Calculated properties

According to DFT-PBEsol, cubic ordered In0.75Ga0.25P (space group P-43m, #215) has an energy of mixing from GaP and InP in the F-43m structure of 16.01 meV/atom.
According to PBE+D3, O replacing S in orthorhombic silicon disulfide (1/24 substitution) (remark: doubtful: it includes the strain energy of another functional's geometry) has a substitution energy of -2.08 eV.
According to DFT-PBEsol, monoclinic Nb3Hf2CN4 (space group Cm, #8) has a lattice constant a of 10.45 Å, a lattice constant b of 3.137 Å, a lattice constant c of 7.678 Å, a density of 10.63 g/cm³, a mean distance to the nearest neighbour of 2.179 Å and a β of the conventional cell of 119.1 °.
At the DFT-r2SCAN level, Cd replacing Ag (13-fold site) in tetragonal SnNiAg2 (space group P4/nmm, #129) (dopant: Cd, 12.5%) shows a lattice constant a of 4.239 Å, a lattice constant c of 7.509 Å, a mean distance from the doped site to its 13 nearest neighbours of 2.924 Å and a change in volume per atom of 1.527 %.
At the HSE06@PBE level, the (111) surface of PbF2 (space group Fm-3m) (3.4 Å film) shows an electron affinity of 2.95 eV.
At the DFT-PBEsol level, rhombohedral ordered Mg0.5Zn0.5O (11-20) (space group R-3m, #166) (7.5 Å thick film) shows a surface energy of 1.96 J/m2.
According to DFT-r2SCAN, a neutral B vacancy (next to 5 B and 1 C) in rhombohedral B4C (space group R-3m) (60-atom cell, C-rich) has a defect formation energy of 4.48 eV.
According to DFT-PBE, monoclinic ordered GeSn1.5Si0.5N4 (space group Pm, #6) (remark: doubtful) has a hole mass (harmonic mean over directions) of 3.306 m_e.
According to PBE+D3(BJ), a sheet of TaS2 (space group R-3m) (2 layers) has a work function of 5.08 eV. When TaS2 (P63/mmc) is measured, the work function is 5.6 eV.
At the DFT-PBE level, κ-AlFe3C shows a net moment of 0.52 μB/atom.
According to PBE+D3, a neutral Ga vacancy in InGaS2 (space group P-6m2) (32-atom cell) (remark: doubtful: the moment doesn't fit the electron count, so bands are partly filled on this k-mesh) has a net spin moment of the cell of 0.799 μB and a largest spin moment on one atom of 0.117 μB.
According to DFT-r2SCAN, indium(III) antimonide-I has a lattice constant a of 6.556 Å. Measurements on it find a = 6.479 Å (cubic).